Simulation summary

PBEsol gives a neutral Cs vacancy (site 3 of 3) in Cs3RbCd2Pb2 (Pm) (32-atom cell) a calculated widest gap near the Fermi level of 0.233 eV and a calculated gap between filled and empty levels of 0.000 eV.
B1WC predicts that a neutral O vacancy defect (site 4 of 6) in ordered Hf0.75Zr0.25O2 (Amm2) (supercell of 24 atoms) has a calculated widest gap near the Fermi level of 3.129 eV and a calculated gap between filled and empty levels of 2.359 eV.
r2SCAN predicts that Cs substituting for Rb in RbH3O2 (Cmc21) (1 in 6) has a calculated widest gap near the Fermi level of 5.054 eV and a calculated gap between filled and empty levels of 5.054 eV.
HSE06 predicts that AlAs8Ga6Ti (P1) (middle pair) has a calculated widest gap near the Fermi level of 0.823 eV, a calculated gap between filled and empty levels of 0.823 eV, a net spin moment of the cell of 2 μB and a largest spin moment on one atom of 0.895 μB.
r²SCAN+D3(BJ) gives As incorporated on the Se sublattice (site 3 of 5) in HfSe10Sn4 (P-3m1) (sublattice concentration 1/30) (remark: doubtful) a calculated widest gap near the Fermi level of 0.434 eV.
PBEsol predicts that a neutral N vacancy defect (next to 2 Al and 2 Sc) in ordered Sc0.625Al0.375N (P-4) (supercell of 32 atoms) (remark: doubtful: the moment doesn't fit the electron count, so bands are partly filled on this k-mesh) has a calculated widest gap near the Fermi level of 1.078 eV and a calculated gap between filled and empty levels of 0.000 eV.
HSE06 gives Bi incorporated on the Sb sublattice in Ba3NiO9Sb2 (P-3m1) (sublattice concentration 1/4) a calculated widest gap near the Fermi level of 1.626 eV, a calculated gap between filled and empty levels of 1.626 eV, a net spin moment of the cell of 2 μB and a largest spin moment on one atom of 1.776 μB.
HSE06 gives a neutral O vacancy defect (next to 1 In and 2 Ta) in indium tantalate (InTaO4) (Cmmm) (supercell of 24 atoms) a calculated widest gap near the Fermi level of 2.534 eV and a calculated gap between filled and empty levels of 2.534 eV.
r²SCAN+D3(BJ) predicts that Lu incorporated on the W sublattice in 2H-tungsten disulphide (P63/mmc) (sublattice concentration 1/8) has a calculated widest gap near the Fermi level of 0.345 eV and a calculated gap between filled and empty levels of 0.000 eV. Experimentally, undoped WS2 (P63/mmc) has a band gap of 1.35 eV (indirect).
HSE06 predicts that the neutral O interstitial in CaH6LuNa (P-6) (supercell of 54 atoms) has a calculated widest gap near the Fermi level of 4.269 eV and a calculated gap between filled and empty levels of 4.269 eV.
HLE17 gives TeO3 (R-3c) a calculated widest gap near the Fermi level of 1.523 eV and a calculated gap between filled and empty levels of 1.523 eV. As measured, it has an optical gap of 3.1 eV (at an unstated temperature, by diffuse reflectance).
HSE06 predicts that Mg2Pb5S5Se2 (Cm) has a calculated widest gap near the Fermi level of 0.607 eV and a calculated gap between filled and empty levels of 0.607 eV.
PBEsol+D3(BJ) predicts that ordered Cd0.125Zn0.875Se0.125Te0.875 (Pm) has a calculated widest gap near the Fermi level of 0.880 eV and a calculated gap between filled and empty levels of 0.880 eV.
HISS gives thallium chloroplatinate (Tl2PtCl6) (Fm-3m) a calculated widest gap near the Fermi level of 3.548 eV and a calculated gap between filled and empty levels of 3.548 eV.
HSE06 gives a neutral Ti vacancy in BaSrTiSe4 (P21/m) (28-atom cell) a calculated widest gap near the Fermi level of 2.306 eV and a calculated gap between filled and empty levels of 2.306 eV.
HISS gives N substituting for O (site 1 of 2) in NaLa2TaO6 (R3) (1 in 24) (remark: doubtful) a calculated widest gap near the Fermi level of 3.404 eV.